compound & space group & case & theory & remark & result & experiment \\
\hline
rhombohedral Cd1 Pb3 Te4 & No. 166 & (0001)-plane biaxial strain: +2.4% & HSE06 & - & theoretical minimum direct energy gap 1.131 eV; hole effective mass m$_h$* harmonically averaged over directions 0.249 mₑ; strain energy E$_s$ 7.244 meV atom⁻¹; ⟨σ$_∥$⟩ (tension positive) 1.450 GPa & - \\
CsRbPtH4 & I-4m2 & +2% uniaxial strain along [100] & optB88-vdW & - & theoretical minimum direct energy gap 2.509 eV & - \\
rhombohedral Cd2 Hf1 O6 Ti1 & No. 146 & -1.5% strain applied along the [0001] axis & HSE06 & - & theoretical minimum direct energy gap 4.834 eV; strain energy E$_s$ 1.520 meV atom⁻¹; uniaxial stress σ (positive in tension) -2.443 GPa & - \\
cubic Cs3 H1 O4 S1 & No. 215 & - & HSE06 & - & theoretical minimum direct energy gap 4.131 eV; hole effective mass m$_h$* harmonically averaged over directions 0.568 mₑ & - \\
monoclinic Bi1 I1 Se1 & No. 11 & (100)-plane biaxial strain: +1% & mBEEF & - & theoretical minimum direct energy gap 1.817 eV & Bi1 I1 Se1 (Pnma): smallest direct gap = 1.39 eV (film, room-temperature photoluminescence peak) \\
monoclinic C$_6$H$_{18}$Si$_2$S & No. 15 & - & HSE06+D3 & - & theoretical minimum direct energy gap 6.001 eV & - \\
IrAuS4 & P2/m & +0.75% biaxial strain in the (001) plane & HSE06 & - & theoretical minimum direct energy gap 1.616 eV; hole effective mass m$_h$* harmonically averaged over directions 0.630 mₑ; strain energy E$_s$ 1.393 meV atom⁻¹; ⟨σ$_∥$⟩ (tension positive) 1.561 GPa & - \\
hexagonal Hf2 N2 Se1 & No. 194 & (0001)-plane biaxial strain: -1.6% & HSE06 & - & theoretical minimum direct energy gap 2.979 eV & - \\
orthorhombic S1 Se2 Sn2 Zn1 & No. 36 & - & r²SCAN & - & theoretical minimum direct energy gap 1.661 eV & - \\
triclinic C$_6$H$_{16}$Al$_2$Cl$_4$N$_2$ & No. 2 & -0.5% strain applied along the [010] axis & HSE06+D3 & - & theoretical minimum direct energy gap 7.240 eV & - \\
rhombohedral Ni1 S6 Ti3 & No. 148 & (0001)-plane biaxial strain: +1.6% & GFN1-xTB (tight binding) & doubtful: it relaxed to a cell whose proportions differ from the given one's by over 8% & theoretical minimum direct energy gap 0.078 eV & - \\
thortveitite-type Zn$_2$V$_2$O$_7$ & - & - & LDA (VWN) & - & theoretical minimum direct energy gap 2.593 eV & - \\
monoclinic C$_5$H$_4$Br$_2$OS$_2$ & No. 15 & P = 3 GPa & GW (G0W0@PBE) & - & theoretical minimum direct energy gap 3.735 eV & - \\
ramsdellite TiO$_2$ & No. 62 & (100)-plane biaxial strain: +2% & QSGW & - & theoretical minimum direct energy gap 5.195 eV & unstrained TiO2 (anatase, I41/amd): smallest direct gap = 3.98 eV (experiment quoted from earlier work) \\
tetragonal Ca1 O4 W1 & No. 88 & (100)-plane biaxial strain: +1% & HSE06 & - & theoretical minimum direct energy gap 5.566 eV & - \\
trigonal Mg5 Se5 Te1 Zn1 & No. 143 & - & ωB97X & - & theoretical minimum direct energy gap 7.608 eV & - \\